Within MACE-MPA-0 (machine-learned potential), monoclinic TiSe2O6 (No. 14) ((001) in-plane biaxial strain of +1.6%) is found to have a volume of 15.4 Å³/atom. In the lab, unstrained TiSe2O6 (P21/c) shows a volume of 13.75 Å³/atom (diffraction).
Within LDA, cubic Ta6AgAl (No. 200) ((001) in-plane biaxial strain of +1.5%) is found to have a volume of 17.1 Å³/atom.
monoclinic ZrW2Mo (No. 10) was studied in PET-OMat-S (machine-learned potential), where its lowest optical phonon at the zone centre (negative if imaginary) equals 131.7 cm⁻¹.
BiTaS2Se2 (Cm) (-3% uniaxial strain along [010]) was studied in PBE+D3(BJ), where its longest distance from S to its first shell of neighbours equals 2.813 Å and its mean transverse strain equals 0.891 %.
w-AlN ((0001) in-plane biaxial strain of -2%) was studied in GGA-PBE, where its lowest optical phonon at the zone centre (negative if imaginary) equals 228.1 cm⁻¹ and its mean electronic relative permittivity equals 4.521. Experimentally, unstrained AlN (P63mc) has an electronic permittivity of 4.6.
trigonal ScInGaN3 (No. 156) ((10-10) in-plane biaxial strain of -2.4%) was studied in PET-OMAD-S (machine-learned potential), where its volume equals 10.7 Å³/atom.
Within HSEsol, monoclinic BiVSe4 (No. 11) (initial structure: P21) (remark: doubtful: it includes the strain energy of another functional's geometry) is found to have an energy relative to the Cmcm structure of -38.57 meV/atom.
Within TPSS, zinc-blende CdSe (F-43m) is found to have a bulk modulus of 57 GPa. Measurements on CdSe (P63mc) find a bulk modulus of 55 GPa.